ordered CdS0.5Se0.25Te0.25 (Amm2) | DFT-r2SCAN | length of lattice vector a 4.329 Å | b-axis lattice constant 8.654 Å | c-axis lattice parameter 12.19 Å | mass per unit volume 5.240 g/cm³ | mean nearest-neighbour (NN) spacing 2.605 Å
CrIr (Pmma) | AM05 | lowest zone-centre optic mode frequency (negative when imaginary) 109.6 cm⁻¹
ZnIn2Se4 (zinc indium selenide) (P-42m), ε_biax = +2% in the (001) plane | DFT-HSE06 | calculated min. direct gap 1.731 eV | energy difference ΔE with respect to the unstrained lattice 3.598 meV per atom | direction-averaged in-plane stress σip (positive for tension) 1.011 GPa; vs measured: unstrained ZnIn2Se4 (alloy, I-42m): smallest direct gap 1.82 eV
cubic BAs (F-43m) | PET-MAD-S 1.6 (machine-learned potential) (remark: without LO-TO splitting) | highest optical phonon frequency at Γ 676 cm⁻¹; vs measured: highest zone-centre phonon 698 cm⁻¹ (zinc blende, single crystal, 294 K, Raman spectroscopy)
BaSr5S2Se4 (C2/m) | DFT-PBEsol | speed of sound (longitudinal, polycrystalline) 4.369 km s⁻¹ | polycrystalline transverse sound velocity 2.553 km s⁻¹ | Debye temperature (elastic) 272.7 K
PbO2 (I41/amd), +3% biaxial strain in the (100) plane, other dimensions held | PET-MAD-S 1.6 (machine-learned potential) (remark: without LO-TO splitting) | highest optical phonon frequency at Γ 609 cm⁻¹; vs measured: unstrained PbO2 (P42/mnm): highest zone-centre phonon 653 cm⁻¹ (Raman)
ordered In0.8Ga0.2As (Imm2), under uniaxial strain of -2% in the [100] direction | DFT-HSE06 | calculated band-gap energy 0.45 eV; vs measured: In0.8Ga0.2As (alloy, F-43m): band gap 0.51 eV (film, 300 K, direct, epitaxial single crystal on (100) GaAs, n = 1e17 to 1e18 cm-3, electroreflectance)
ordered Sc0.75In0.25N (Cmmm), ε_biax = +3% in the (001) plane | PET-MAD-S 1.6 (machine-learned potential) | energy difference ΔE with respect to the unstrained lattice 27.21 meV per atom | direction-averaged in-plane stress σip (positive for tension) 12.01 GPa
MgZn3CdTe5 (P1) | DFT-PBEsol | average nearest-neighbor distance around Cd (CN = 4) 2.802 Å
Te2As2S (R-3m) | rVV10 | isotropic shear modulus μ (Hill approximation) 22.93 GPa | E_VRH 57.37 GPa | elastic stiffness constant C11 97.78 GPa | elastic stiffness constant C12 22.63 GPa | elastic stiffness constant C13 22.10 GPa
D03 trimanganese silicide, under uniaxial strain of -3.6% in the [001] direction | WC | total magnetic moment per atom 0.30 μ_B/atom
ordered In0.2Ga0.6Al0.2N (R3m), ε_biax = +1.6% in the (0001) plane | DFT-PBEsol | volume per atom 12.3 Å³/atom
NiAuIn2 (R3m) | AM05 | density of states within about 0.2 eV of the Fermi energy 0.498 states/eV per atom | average Fermi velocity 6.059 10⁵ m/s
Ga2TaAsO8 (Cmmm) | DFT-PBEsol | volume per atom 10.3 Å³/atom
ordered Si0.75Ge0.25O2 (P1) | DFT-HSE06 | volume per atom 15.7 Å³/atom
NbAu2 (P6/mmm) | r2SCAN+rVV10 | density of states within about 0.2 eV of the Fermi energy 0.291 states/eV per atom | average Fermi velocity 6.550 10⁵ m/s
Ni2CuIn (P4/mmm) | DFT (LDA) | formation energy per atom -0.11 eV/atom
NbMo (Cmmm) | PET-OMAD-S (machine-learned potential) | volume per atom 16.3 Å³/atom
Ta2AgGa5 (P4/mmm) | DFT-PBEsol | lowest zone-centre optic mode frequency (negative when imaginary) -44.07 cm⁻¹
Hg2ZnSSe2 (P3m1) | r2SCAN+rVV10+SOC | formation energy per atom -0.43 eV/atom
HfTaNbMo3 (Cmm2), on the lattice of TiTaNbMo3 | DFT-PBEsol | density of states within about 0.2 eV of the Fermi energy 0.841 states/eV per atom | unscreened plasma energy averaged over polarisation directions 7.548 eV | direction-averaged ρλ 6.231 10⁻¹⁶ Ω m²
Pb6SSe3Te2 (Pmm2) | DFT-HSE06 (remark: doubtful) | me* 0.16 mₑ
PbSi6C2Ge5 (R3m) | DFT-HSE06 | calculated band-gap energy 0.00 eV
NaLa2TaO6 (P21/c), under uniaxial strain of +1% in the [100] direction | DFT-r2SCAN | lowest zone-centre optic mode frequency (negative when imaginary) 60.88 cm⁻¹ | mean clamped-ion dielectric constant 4.197 | n∞ (orientational average) 2.049
GeBi4Te7 (P-3m1), under uniaxial strain of -1.6% in the [11-20] direction | GFN1-xTB (tight binding) (remark: without LO-TO splitting) | highest optical phonon frequency at Γ 196 cm⁻¹
ordered AgBr0.5I1.25Cl0.25 (Cm) | r2SCAN+D3(BJ) | formation energy per atom -0.44 eV/atom
L12 Pt3Pb | HISS | volume per atom 16.8 Å³/atom; vs measured: volume 16.71 Å³/atom (diffraction)
ordered Cs0.5Li0.5AgTe (P-3m1) | MS-PBEl | me* 0.13 mₑ
ordered TaGe0.5Si1.5 (Amm2) | PET-MAD-S 1.6 (machine-learned potential) | volume per atom 14.7 Å³/atom
ordered Hg0.75Zn0.25Se0.25Te0.75 (Cm) | HISS | calculated band-gap energy 0.53 eV
RbKAuP (Ama2) | BEEF-vdW | me* 0.44 mₑ
NbWVO9 (P3m1) | DFT-HSE06 | formation energy per atom -1.88 eV/atom